First-principles data

In experiments on Zn(IO3)2 (P21), the band gap is 3.9 eV (powder, optical absorption edge). With hybrid DFT (HSE06), we obtain for zinc iodate in P3 a calculated electronic band gap of 4.6 eV.
Calculations on Ta<sub>2</sub>H<sub>7</sub>SiAs<sub>3</sub>O<sub>18</sub> in Pc with DFT (r2SCAN) yield a calculated electronic band gap of 4.1 eV.
With r2SCAN+rVV10, we obtain for NaLiS in P6<sub>3</sub>/mmc a calculated electronic band gap of 3.9 eV.
In experiments on CdIn2Se4 (α, P-42m), the band gap is 1.61 eV (83 K, indirect, photoconductivity). Calculations on CdIn2Se4 in P2/m with hybrid DFT (HSE06) yield a calculated electronic band gap of 0.0 eV.
With G0W0 with spin-orbit coupling, we obtain for LiBaAgS<sub>2</sub> in P3m1 a calculated electronic band gap of 2.9 eV.
With DD-r2SCANH with spin-orbit coupling, we obtain for LuThO3I in P4/nmm a calculated electronic band gap of 4.9 eV.
As measured, GdF3 (Pnma) has a band gap of 11.0 eV (film). Calculations on gadolinium fluoride in Pmmn with DFT (r2SCAN) yield a calculated electronic band gap of 5.5 eV.
Calculations on SrSn<sub>2</sub>P<sub>2</sub> in P-3m1 with hybrid DFT (HSE06) yield a calculated electronic band gap of 0.2 eV.
Calculations on ZrGeO4 in I41md with hybrid DFT (HSE06) yield a calculated electronic band gap of 3.8 eV.
Calculations on antifluorite lithium sulfide in Fm-3m with hybrid DFT (HSE06) yield a calculated electronic band gap of 4.3 eV.
With hybrid DFT (HSE06), we obtain for Rb<sub>2</sub>Cu<sub>2</sub>GeS<sub>4</sub> in C222 a calculated electronic band gap of 2.0 eV.
Calculations on Rb2W4O13 in P1 with hybrid DFT (HSE06) yield a calculated electronic band gap of 3.2 eV.
Calculations on NaLiZn<sub>2</sub>P<sub>2</sub> in Pmc2<sub>1</sub> with r2SCAN+rVV10 yield a calculated electronic band gap of 1.3 eV.
Calculations on barium bromate in Cm with hybrid DFT (HSE06) yield a calculated electronic band gap of 5.3 eV.
Calculations on AsCl5 in Pmmn with r2SCANh yield a calculated electronic band gap of 2.6 eV.
Calculations on KCrSnS<sub>4</sub> in Pm with r2SCAN+rVV10 yield a calculated electronic band gap of 1.4 eV.
Calculations on MgSnSeBr<sub>2</sub> in Cmcm with hybrid DFT (HSE06) yield a calculated electronic band gap of 3.1 eV.
With DFT (PBEsol), we obtain for Li<sub>2</sub>CoRhO<sub>4</sub> in R-3m a calculated electronic band gap of 0.7 eV.
Calculations on BaMnSi in P4/nmm with hybrid DFT (HSE06) yield a calculated electronic band gap of 0.0 eV.
With r2SCAN+rVV10, we obtain for TiIrP in F-43m a calculated electronic band gap of 1.2 eV.
Calculations on KBeAs in Pnma with hybrid DFT (HSE06) yield a calculated electronic band gap of 2.2 eV.
Experimentally, SrBiO2Cl (Cmcm) has a band gap of 3.5 eV (powder). With r2SCAN+rVV10, we obtain for SrBiO<sub>2</sub>Cl in P4/mmm a calculated electronic band gap of 1.9 eV.
With DFT (r2SCAN), we obtain for YAlSi in Cmcm a calculated electronic band gap of 0.0 eV.
Calculations on NaTl<sub>4</sub> in I4/mmm with DFT (r2SCAN) yield a calculated electronic band gap of 0.0 eV.
Calculations on Li<sub>2</sub>Ge<sub>3</sub>ON<sub>4</sub> in Cm with DD-RSH-CAM with spin-orbit coupling yield a calculated electronic band gap of 4.0 eV.
Calculations on YAgS<sub>2</sub> in P-3m1 with QSGW yield a calculated electronic band gap of 3.0 eV.
With hybrid DFT (HSE06), we obtain for KC<sub>2</sub>O<sub>3</sub>F<sub>3</sub> in P1 a calculated electronic band gap of 7.5 eV.
Calculations on CsNaRhH<sub>5</sub> in Ama2 with DFT (r2SCAN) yield a calculated electronic band gap of 2.8 eV.
Calculations on CdPt3O6 in Cmmm with DFT (r2SCAN) yield a calculated electronic band gap of 0.4 eV.
With DD-RSH-CAM, we obtain for Li4MgP2 in R3m a calculated electronic band gap of 2.3 eV.
Calculations on KSiBO<sub>4</sub> in Pna2<sub>1</sub> with hybrid DFT (HSE06) yield a calculated electronic band gap of 7.0 eV.
With r2SCAN+rVV10, we obtain for BaAl<sub>2</sub> in Fd-3m a calculated electronic band gap of 0.0 eV.